DFT results

Compound & Space group & Case & Theory & Remark & Result & experiment \\
\hline
C$_{6}$H$_{14}$N$_{4}$O$_{4}$S$_{2}$ & P-1, No. 2 & pressurized to 0.5 GPa & PBE0-1/3 & - & calculated E$_{g}$ (direct) 5.155 eV & - \\
ilmenite CdSnO3 & R-3 & - & r2SCAN+D3(BJ)-ATM & - & calculated E$_{g}$ (direct) 1.934 eV & band gap = 3.07 eV (ilmenite) \\
2H-ScCuO2 & P63/mmc & - & DFT-HSE06 & - & calculated E$_{g}$ (direct) 3.796 eV & ScCuO2 (3-layer polytype, R-3m): optical gap = 3.88 eV (powder, UV-vis absorption spectra) \\
C8H10 & P21/c & at 3 GPa & DSH & - & calculated E$_{g}$ (direct) 6.464 eV & - \\
CuO$_8$W$_2$Y & P$\bar{1}$, triclinic & - & DFT-r2SCAN & - & calculated E$_{g}$ (direct) 1.452 eV & - \\
BaSr$_{3}$Hf$_{4}$O$_{12}$ & Amm2, No. 38 & - & DFT-HSE06 & doubtful: the pseudopotential, basis or grid may have caused an error & calculated E$_{g}$ (direct) 5.079 eV & - \\
antifluorite magnesium germanide & - & +2% axial strain in the [001] direction & DFT-HSE06 & - & calculated E$_{g}$ (direct) 1.647 eV; median ħω of optical transitions 3.394 eV; E(ε) − E(0) 2.976 meV per atom; uniaxial stress (tension positive) 2.312 GPa & unstrained Mg2Ge (Fm-3m): smallest direct gap = 1.64 eV \\
LaAgTiO$_{4}$ & P4/nmm, No. 129 & pressurized to 6 GPa & DFT-HSE06 & - & calculated E$_{g}$ (direct) 3.707 eV & - \\